Calculations on hexagonal WO3 [P6/mmm] with rSCAN (remark: doubtful: it includes the strain energy of another functional's geometry) yield a structural energy difference relative to the P4/nmm form of 38.68 meV per atom.

With HSE06@PBE, we obtain for molybdenum trioxide-II (+0.8% uniaxial strain along [010]) a calculated lowest direct bandgap of 4.273 eV. Measurements on MoO3 (orthorhombic alpha-MoO3, Pnma) find a smallest direct gap of 3.2 eV (nanostructure, diffuse reflectance spectroscopy).

Calculations on HfTa3Si4 [Pm] with DFT (PBEsol) yield a theoretical density of 11.23 g/cm³, a mean nearest-neighbour distance of 2.509 Å, a lattice constant a of 5.019 Å, a cell length b of 3.783 Å, a lattice parameter c of 6.492 Å and an interaxial angle β in the conventional cell of 90.54 deg.

With EAM (force field), we obtain for TiCu [P-6m2] (at 4.5 GPa) (remark: doubtful: it relaxed to a cell whose proportions differ from the given one's by over 8%) an atomic volume of 14.4 Å^3/atom. As measured, TiCu (P4/mmm) at ambient pressure has a volume of 14.08 Å³/atom (diffraction).

With DFT (PBE), we obtain for ScBN2 [P4/mmm] a K_0 of 200 GPa.

Calculations on Li2CdZnF6 [R3] (+2.4% uniaxial strain along [11-20], other dimensions held) with DFT (PBEsol) yield an elastic strain energy of 1.373 meV per atom and a σ_uniaxial (tensile > 0) of 2.466 GPa.

With DFT (PBEsol), we obtain for wurtzite aluminum phosphide [P63mc] a calculated band-gap energy of 1.82 eV. In the lab, AlP (F-43m) shows a band gap of 2.52 eV (0 K, indirect).

Calculations on a nanosheet of ordered TiS1.5Se0.5 (-2% uniaxial strain along a shortest lattice vector) with revPBE yield an ionization potential (IP) of 5.84 eV.

With PBEsol+U, we obtain for silver indium tungstate [I-4] an electron effective mass of 0.74 mₑ.

With TPSS, we obtain for B3Al2Sb5 [C2] a calculated lowest direct bandgap of 1.326 eV.

Calculations on Mg3SeTe2 [Immm] with PET-OMat-S (machine-learned potential) yield a Voigt–Reuss–Hill shear modulus of 33.42 GPa, a Hill-averaged Young's modulus of 81.84 GPa, a ν_VRH of 0.225, a longitudinal acoustic velocity (polycrystalline average) of 4.545 km/s, a shear sound speed (polycrystalline) of 2.709 km/s and a θ_D^el of 306.4 K.

With DFT (PBE), we obtain for Mg3CdCu2Te6 [Pm] an atomic volume of 31.6 Å^3/atom.

Calculations on CoAgAl [I4mm] (-0.8% uniaxial strain along [001]) with rev-vdW-DF2 yield an average Fermi velocity of 4.552 10⁵ m/s, an elastic strain energy of 0.190 meV per atom and a σ_uniaxial (tensile > 0) of -0.587 GPa.

With rSCAN, we obtain for titanium dioxide [P3121] (on the lattice of GeO2) a calculated band-gap energy of 3.92 eV. Experimentally, unstrained TiO2 (phase not stated) has a band gap of 3.0 eV (298 K).

Calculations on silver(II) oxide [P42/mmc] (+0.75% biaxial strain in the (001) plane) with PET-OMat-S (machine-learned potential) yield an elastic strain energy of 0.418 meV per atom and a mean biaxial stress (tension positive) of 0.588 GPa.

Calculations on GeSi3C3Sn [P3m1] (+0.8% uniaxial strain along [11-20]) with DFT-LDA yield an electronic DOS in a window of about ±0.2 eV centered on the Fermi energy of 0.128 states/eV per atom.